Simulation summary

ordered W0.5Mo0.5Se1.5Te0.5, sheet | DFT (PBE) (remark: doubtful) | electron affinity (EA) 4.0 eV
ordered W0.5Mo0.5Te2, sheet, uniaxial Δa/a0 = +1%, with a the shortest lattice vector | DFT (PBEsol) | electron work function 4.5 eV
Sb (space group No. 148) | DFT (PBE) | average DOS within approximately ±0.2 eV of the Fermi level 0.379 states/eV per atom
BiTaO4 (space group No. 65), in the BiVO4 lattice | DFT (PBEsol) | average nearest-neighbor distance 1.983 Å | mean distance d_avg of the 6 nearest atoms from the Ta site 1.962 Å
PbO, sheet | PBEsol+SOC | calculated bandgap energy 2.6 eV
Sc3BSn (space group No. 221), under uniaxial strain of -2% in the [111] direction | DFT (PBEsol) (remark: without LO-TO splitting) | highest optical phonon frequency at Γ 496 cm-1
VO2(B) (space group C2/m) | SCAN | total magnetic moment per atom 0.3 μB per atom
Co2PtNi2 (space group No. 160), +1.2% biaxial strain parallel to (11-20) | EAM (force field) | energy relative to the unstrained structure 2.994 meV per atom | mean in-plane stress σ∥ (positive = tensile) 3.370 GPa
Si2CGe (space group No. 156), under 16 GPa pressure | optB86b-vdW | average DOS within approximately ±0.4 eV of the Fermi level 0.249 states/eV per atom
2H-NbSe2, +1% biaxial strain parallel to (0001) | optB88-vdW | average DOS within approximately ±0.2 eV of the Fermi level 0.948 states/eV per atom
HfGeO4 (space group No. 18) | MACE-MPA-0+D3(BJ) (machine-learned potential) | E_f -2.8 eV atom⁻¹
FePdPtNi (space group No. 47) | DFT (PBE) | total magnetic moment per atom 1.2 μB per atom
alpha-Ti (space group P63/mmc) | DFT (PBEsol) | atomic volume 17 Å^3/atom; vs experiment: volume = 17.66 Å³/atom (diffraction)
AsSc3SeTe5, sheet | DFT (r2SCAN) | electron affinity (EA) 4.8 eV
HfSiO4 (space group No. 65) | r2SCAN+rVV10 | calculated bandgap energy 2.4 eV; vs experiment: HfSiO4 (amorphous): band gap = 6.0 eV
NaCl-type ZnS | DFT-LDA | atomic volume 15 Å^3/atom; vs experiment: ZnS (16-layer polytype, P63mc): volume = 19.78 Å³/atom (diffraction)